Q: What does HSE give for a 2D form of BiSb₃Te₆?
A: The calculated smallest direct gap is 1.239 eV.

Task: estimate the HSEsol result for Sn4SSeTe2 in P2/m (on the lattice of Pb4SSeTe2).
Answer: calculated smallest direct gap 0.230 eV

Q: What does PBE+U give for ordered PbZr₀.₅Ti₀.₅O₃ in No. 25?
A: The calculated smallest direct gap is 2.846 eV.

Q: What does GW (G0W0 from PBE) give for ordered Mg₀.₅Zn₀.₅O in No. 156 (+2% (0001) biaxial strain)?
A: The calculated smallest direct gap is 3.344 eV.
In experiments on Mg0.5Zn0.5O (alloy, P63mc), the band gap is 4.5 eV (film).

Q: What does r2SCAN+rVV10 give for ordered PbSe₀.₅S₀.₅ in No. 123?
A: The calculated smallest direct gap is 0.442 eV.
Measurements on PbSe0.5S0.5 (alloy, Fm-3m) find a band gap of 0.33 eV (300 K).

Q: What does revTPSS give for beta-Ge₃N₄ in No. 176 (P63 before optimization)?
A: The calculated smallest direct gap is 1.783 eV.

Q: What does HSE06@PBE give for KO₄Cl in No. 216 (pressure: 3 GPa)?
A: The calculated smallest direct gap is 7.294 eV.
Experiment gives KO4Cl (Pnma) at ambient pressure a band gap of 6.0 eV (approximate value).

Task: estimate the HSE03 result for La3Sn2N3O4 in Immm.
Answer: calculated smallest direct gap 2.523 eV

Q: What does GGA-PBEsol give for ZrSiO₄ in No. 13 (pressure: 8 GPa)?
A: The calculated smallest direct gap is 3.793 eV.

Task: estimate the TPSS result for antifluorite Be₂C (-2.25% strain along [111], no Poisson relaxation).
Answer: calculated smallest direct gap 4.415 eV

Q: What does GGA-PBE give for Y₂GeHfO₇ in No. 8?
A: The calculated smallest direct gap is 4.324 eV.

Task: estimate the HSEsol result for ordered AsGa₀.₅Al₀.₅N₂ in No. 156 (remark: doubtful: the step to a band edge, which was taken from another method's bands, may not hold here).
Answer: calculated smallest direct gap 0.780 eV

Task: estimate the HSE06@PBE result for wurtzite GaN in P63mc (+3% biaxial strain in the (11-20) plane).
Answer: calculated smallest direct gap 2.354 eV
In the lab, unstrained GaN (hexagonal, P63mc) shows a band gap of 3.44 eV (298 K).

Task: estimate the HSE03 result for a 2D form of InTe.
Answer: calculated smallest direct gap 1.882 eV

Q: What does HSE06@PBE give for BiSbSe₂I₂ in No. 31 (-2.25% (010) biaxial strain)?
A: The calculated smallest direct gap is 2.017 eV.

Task: estimate the GGA-PBE result for a 2D form of InBCO.
Answer: calculated smallest direct gap 0.819 eV

Task: estimate the HSE06@PBE result for Ca2F3Cl in R3m (at 6 GPa).
Answer: calculated smallest direct gap 7.832 eV

Task: estimate the HSE result for cubic Mg₂Ge (pressure: 2 GPa).
Answer: calculated smallest direct gap 2.043 eV
In experiments on Mg2Ge (Fm-3m) at ambient pressure, the smallest direct gap is 1.64 eV.

Q: What does PBEsol0 give for ordered ZnSe₀.₇₅S₀.₂₅ in No. 215?
A: The calculated smallest direct gap is 3.141 eV.

Q: What does HSE give for 2H-InAs (+1% (0001) biaxial strain)?
A: The calculated smallest direct gap is 0.469 eV.
When InAs (wurtzite, P63mc) is measured, the band gap is 0.48 eV (nanostructure, 10 K, polarized photocurrent spectroscopy).

Q: What does GGA-PBEsol give for rhombohedral perovskite KNbO₃ (+1.6% (0001) biaxial strain, out-of-plane dimension fixed)?
A: The calculated smallest direct gap is 3.506 eV.

Task: estimate the GGA-PBEsol result for GeSi₂O₆ in No. 5 (+2% strain along [001], no Poisson relaxation).
Answer: calculated smallest direct gap 4.819 eV

Task: estimate the WC result for Li₂O in No. 225.
Answer: calculated smallest direct gap 5.414 eV

Q: What does LDA give for ordered ZnSn₀.₂₅Ge₀.₂₅Si₀.₅N₂ in No. 1 ([100] axis strained uniaxially by -3%)?
A: The calculated smallest direct gap is 2.198 eV.